First-principles data

AgTeCl6 (Fm-3m) by PET-MAD-S 1.6 (machine-learned potential) => Poisson's ratio (Hill average) 0.382, longitudinal speed of sound in a polycrystal 3.974 km/s, transverse speed of sound in a polycrystal 1.737 km/s, elastic Debye temperature 182.1 K
MgYIr4 (No. 216) by PBEsol => Poisson's ratio (Hill average) 0.353
MnPd2Pt2Zn3 (No. 47) by HSE06 => Poisson's ratio (Hill average) 0.319, longitudinal speed of sound in a polycrystal 4.490 km/s, transverse speed of sound in a polycrystal 2.317 km/s, elastic Debye temperature 316.7 K
SrPd4In (F-43m) by PBEsol => Poisson's ratio (Hill average) 0.356
Ta3Mo13 (No. 221) by MACE-MPA-0 (machine-learned potential) => Poisson's ratio (Hill average) 0.345, longitudinal speed of sound in a polycrystal 6.241 km/s, transverse speed of sound in a polycrystal 3.032 km/s, elastic Debye temperature 401.6 K
Ti3SnC (No. 221) by vdW-DF-cx => Poisson's ratio (Hill average) 0.379, longitudinal speed of sound in a polycrystal 5.917 km/s, transverse speed of sound in a polycrystal 2.612 km/s, elastic Debye temperature 355.8 K
AgSnBi (F-43m) by PBEsol => Poisson's ratio (Hill average) 0.441
Ti3TlC (No. 221) by PBEsol => Poisson's ratio (Hill average) 0.259, longitudinal speed of sound in a polycrystal 5.938 km/s, transverse speed of sound in a polycrystal 3.385 km/s, elastic Debye temperature 455.0 K
L12 YbPd3 by PBEsol => Poisson's ratio (Hill average) 0.341, longitudinal speed of sound in a polycrystal 4.074 km/s, transverse speed of sound in a polycrystal 2.004 km/s, elastic Debye temperature 263.2 K
CuO (No. 225) by vdW-DF3-opt2 => Poisson's ratio (Hill average) 0.412, longitudinal speed of sound in a polycrystal 5.893 km/s, transverse speed of sound in a polycrystal 2.276 km/s, elastic Debye temperature 365.4 K; vs experiment: CuO (C2/c): Poisson's ratio 0.31 (polycrystal, measured elastic data extrapolated to full density), Debye temperature 390 K (calorimetric, low-temperature heat capacity)
Ru4Cu3O12 (No. 204) by PBEsol => Poisson's ratio (Hill average) 0.324
Y4RhAl (No. 216) by PBEsol => Poisson's ratio (Hill average) 0.292
Co3PtAl4 (R3) by r2SCAN => Poisson's ratio (Hill average) 0.278, longitudinal speed of sound in a polycrystal 5.990 km/s, transverse speed of sound in a polycrystal 3.321 km/s, elastic Debye temperature 471.9 K
Mg2C (Fm-3m) by HSE06 => Poisson's ratio (Hill average) 0.158, longitudinal speed of sound in a polycrystal 9.271 km/s, transverse speed of sound in a polycrystal 5.911 km/s, elastic Debye temperature 817.9 K
L12 HfIr3 by r2SCAN => Poisson's ratio (Hill average) 0.265, longitudinal speed of sound in a polycrystal 5.092 km/s, transverse speed of sound in a polycrystal 2.879 km/s, elastic Debye temperature 383.8 K
LaCu4In (No. 216) by PBEsol => Poisson's ratio (Hill average) 0.324
Pb6HfO8 (Fm-3m) by SevenNet-0 (machine-learned potential) => Poisson's ratio (Hill average) 0.323, longitudinal speed of sound in a polycrystal 3.649 km/s, transverse speed of sound in a polycrystal 1.865 km/s, elastic Debye temperature 234.8 K
LiZrAu4 (F-43m) by MACE-MPA-0 (machine-learned potential) => Poisson's ratio (Hill average) 0.382, longitudinal speed of sound in a polycrystal 3.374 km/s, transverse speed of sound in a polycrystal 1.475 km/s, elastic Debye temperature 185.2 K
Lu4C3 (No. 220) by r2SCAN => Poisson's ratio (Hill average) 0.311, longitudinal speed of sound in a polycrystal 3.760 km/s, transverse speed of sound in a polycrystal 1.968 km/s, elastic Debye temperature 262.1 K
Ni4CuSe8 (F-43m) by PBEsol => Poisson's ratio (Hill average) 0.368, longitudinal speed of sound in a polycrystal 3.735 km/s, transverse speed of sound in a polycrystal 1.707 km/s, elastic Debye temperature 216.4 K
CaPtSi (No. 198) by PBEsol => Poisson's ratio (Hill average) 0.406, longitudinal speed of sound in a polycrystal 4.048 km/s, transverse speed of sound in a polycrystal 1.612 km/s, elastic Debye temperature 197.2 K
MnNi2O4 (No. 227) by PET-OMat-S (machine-learned potential) => Poisson's ratio (Hill average) 0.452, longitudinal speed of sound in a polycrystal 5.641 km/s, transverse speed of sound in a polycrystal 1.678 km/s, elastic Debye temperature 259.5 K
YMn3Al3GaO12 (No. 148) by PBEsol (remark: not the ground state) => Poisson's ratio (Hill average) 0.261, longitudinal speed of sound in a polycrystal 8.576 km/s, transverse speed of sound in a polycrystal 4.876 km/s, elastic Debye temperature 765.8 K
Ta2WMn (No. 225) by GAM => Poisson's ratio (Hill average) 0.285
NbW2Mo (Fm-3m) by PBEsol => Poisson's ratio (Hill average) 0.320
ordered BaMnAl0.5In2.5 (No. 139) by r2SCAN (remark: not the ground state) => Poisson's ratio (Hill average) 0.248, longitudinal speed of sound in a polycrystal 3.711 km/s, transverse speed of sound in a polycrystal 2.147 km/s, elastic Debye temperature 236.7 K
Mn3FeB3C (No. 6) by PBEsol => Poisson's ratio (Hill average) 0.284, longitudinal speed of sound in a polycrystal 8.597 km/s, transverse speed of sound in a polycrystal 4.725 km/s, elastic Debye temperature 789.5 K
WPd12 (Im-3) by PBEsol => Poisson's ratio (Hill average) 0.363, longitudinal speed of sound in a polycrystal 4.683 km/s, transverse speed of sound in a polycrystal 2.173 km/s, elastic Debye temperature 294.6 K
CrCoNiPt (No. 47) by PBEsol (remark: doubtful) => Poisson's ratio (Hill average) 0.252, longitudinal speed of sound in a polycrystal 5.661 km/s, transverse speed of sound in a polycrystal 3.260 km/s, elastic Debye temperature 471.7 K
pyrite-type PdSe2 by PBEsol => Poisson's ratio (Hill average) 0.385, longitudinal speed of sound in a polycrystal 4.135 km/s, transverse speed of sound in a polycrystal 1.786 km/s, elastic Debye temperature 223.6 K
Ti3Cu2O (P4132) by PBEsol => Poisson's ratio (Hill average) 0.281
Mo3Cu (Pm-3n) by AM05 => Poisson's ratio (Hill average) 0.319, longitudinal speed of sound in a polycrystal 6.304 km/s, transverse speed of sound in a polycrystal 3.247 km/s, elastic Debye temperature 445.5 K